Computed values

crystal & space group & system & method & remark & result & observed \\
\hline
RbLaS2 & R3m & on the lattice of CsLaS2 & r2SCANh & - & computed VBM–CBM gap 3.72 eV & RbLaS2 (R-3m): optical gap = 3.84 eV (at room temperature, from photoluminescence excitation spectra, on an Eu-doped single crystal) \\
trigonal InGa$_{2}$Al$_{3}$As$_{6}$ & P3m1 & - & GGA-PBEsol & - & lowest zone-centre optic mode frequency (negative when imaginary) 33.18 cm^-1 & - \\
rhombohedral LiThNS & R$\bar{3}$m & - & WC & - & m$_{h}$* (harmonic average over directions) 1.054 m_e & - \\
LiCaBO3 & P-1 & - & MACE-MPA-0+D3(BJ) (machine-learned potential) & - & formation energy from the elements -2.86 eV per atom & - \\
orthorhombic InAlPAs & Pmm2 & - & r²SCAN & - & polycrystalline transverse sound velocity 3.024 km/s; θ$_{D}$ from elastic constants 346.7 K & - \\
SeO3 & Pnna & - & DSH & - & computed lowest direct band-gap energy E$_{dir}$ 3.950 eV & - \\
Co4NbV3 & I4/mmm & - & optPBE-vdW & - & density of states N(E) averaged over approximately E$_{F}$ ± 0.2 eV 1.193 states/eV per atom & - \\
tetragonal Mo$_{8}$Al$_{3}$B & P422 & - & MS1 & - & formation energy from the elements 0.02 eV per atom & - \\
monoclinic Ra$_{2}$SrWO$_{6}$ & C2/m & - & r²SCAN & doubtful & conduction-band effective mass 0.75 m_e & - \\
orthorhombic Sr$_{2}$Nb$_{2}$S$_{7}$ & Cmc2$_{1}$ & - & TASK & - & computed lowest direct band-gap energy E$_{dir}$ 0.981 eV & - \\
rhombohedral ZnS & R3m & same cell size and shape as ZnSe & r²SCAN & - & lowest zone-centre optic mode frequency (negative when imaginary) 69.53 cm^-1; orientationally averaged electronic relative permittivity ε$_{r}$,∞ 5.473; static refractive index n(0) averaged over directions 2.340; birefringence (n$_{e}$ − n$_{o}$) 0.013 & unstrained ZnS (cubic, F-43m): electronic permittivity = 5.13; unstrained ZnS (phase not stated): refractive index = 2.4 (Ag-activated); unstrained ZnS (wurtzite, P63mc): size of the birefringence = 0.004 (single crystal, at 1400 nm) \\
ZrRhPdAu & Pmmm & - & PET-MAD-S 1.6 (machine-learned potential) & - & formation energy from the elements -0.73 eV per atom & - \\
zinc-blende BP & F-43m & - & PBEsol on HSE06 bands + SOC & - & orientation-averaged electron mobility at 300 K 1502 cm²/(V s); electron mobility parallel to the applied stress at 300 K 1502 cm²/(V s); electron mobility μ$_{e}$ at 300 K averaged over directions normal to the stress axis 1502 cm²/(V s); Tr(μ$_{h}$)/3 at T = 300 K 1112 cm²/(V s); 300 K mobility of holes in the loading direction 1112 cm²/(V s); 300 K mobility of holes averaged over directions perpendicular to the stress 1112 cm²/(V s) & electron mobility = 40 cm²/(V s) (zincblende, 300 K, approximate), hole mobility = 500 cm²/(V s) (1e+18 carriers per cm³, 295 K) \\
tetragonal C$_{2}$HgN$_{2}$ & I$\bar{4}$2d & external pressure of 1.5 GPa & r2SCAN+D3(BJ) & - & lowest zone-centre optic mode frequency (negative when imaginary) 40.18 cm^-1 & - \\
tetragonal Ti$_{2}$MoNbRu$_{4}$ & P4/mmm & - & MACE-MPA-0 (machine-learned potential) & - & formation energy from the elements -0.34 eV per atom & - \\
monoclinic SnF$_{2}$Cl$_{2}$ & P2/c & external pressure of 4.5 GPa & r2SCAN+D3(BJ) & - & cell parameter a 4.832 Å; unit cell dimension b 7.416 Å; unit-cell edge length c 4.963 Å; D$_{calc}$ 4.255 g/cm3; average nearest-neighbor distance ⟨d$_{NN}$⟩ 2.138 Å; average of the 2 shortest interatomic distances from the Sn site 2.045 Å & - \\
tetragonal SrCaO$_{2}$ & P4/mmm & - & evGW@r2SCAN & - & computed lowest direct band-gap energy E$_{dir}$ 6.356 eV & - \\
tetragonal TaNiCu$_{2}$ & P4/mmm & same cell size and shape as TaNiAl$_{2}$ & HSE06 & - & computed VBM–CBM gap 0.00 eV & - \\
monoclinic RbKAuAs & P2$_{1}$/m & - & HSE06 & - & computed VBM–CBM gap 1.55 eV & - \\
hcp Rb & P63/mmc & - & HSE06 & doubtful: it includes the strain energy of another functional's geometry & total energy with respect to the body-centered cubic phase -7.44 meV/atom & - \\
orthorhombic HgZn$_{3}$SeTe$_{3}$ & Pmm2 & - & SevenNet-l3i5 (machine-learned potential) & - & K$_{0}$ 43 GPa & - \\
orthorhombic VNO$_{2}$F$_{6}$ & Cmmm & external pressure of 3 GPa & optPBE-vdW & without LO-TO splitting & highest optical phonon frequency at Γ 2424 cm^-1 & - \\
MgAgAs-type TiPtGe & - & ε_[001] = +2%, uniaxial & PET-OMat-S (machine-learned potential) & - & V/N 18.0 Å³/atom & - \\
monoclinic Ca$_{2}$HfVN$_{4}$ & P2/m & - & GGA-PBEsol & - & K$_{0}$ 190 GPa & - \\
orthorhombic KRbCl$_{2}$F$_{2}$ & Cmcm & - & SevenNet-l3i5 (machine-learned potential) & - & polycrystalline transverse sound velocity 1.518 km/s; θ$_{D}$ from elastic constants 173.4 K & - \\
orthorhombic VRuAgAu & Pmmm & - & r²SCAN & doubtful; without LO-TO splitting & highest optical phonon frequency at Γ 217 cm^-1 & - \\
Hf2V3Ni & R-3m & on the lattice of Ta2V3Ni & r²SCAN & - & lowest zone-centre optic mode frequency (negative when imaginary) 131.9 cm^-1 & - \\
Pd2GeO6 & C2/m & - & TM & - & computed lowest direct band-gap energy E$_{dir}$ 1.710 eV & - \\
orthorhombic TiMoSi$_{4}$ & F222 & - & r²SCAN & - & λ$_{e}$-ph 0.261; electron MFP at 300 K 9.988 nm & - \\
orthorhombic CdSnPAs & I2$_{1}$2$_{1}$2$_{1}$ & biaxial ε$_{∥}$ = +1%, (100) plane & r²SCAN & - & longest P bond length in the first coordination shell 2.589 Å; lattice strain perpendicular to the (100) planes -1.159 % & - \\
rhombohedral In$_{3}$AlP$_{4}$ & R3m & +0.75% [11$\bar{2}$0]/[0001] shear strain & GGA-PBEsol & doubtful & orientationally averaged electronic relative permittivity ε$_{r}$,∞ 10.33; static refractive index n(0) averaged over directions 3.215 & - \\
trigonal Ge$_{6}$SiC & P3m1 & biaxial ε$_{∥}$ = -0.75%, (0001) plane & HSE06 & - & computed VBM–CBM gap 0.00 eV & - \\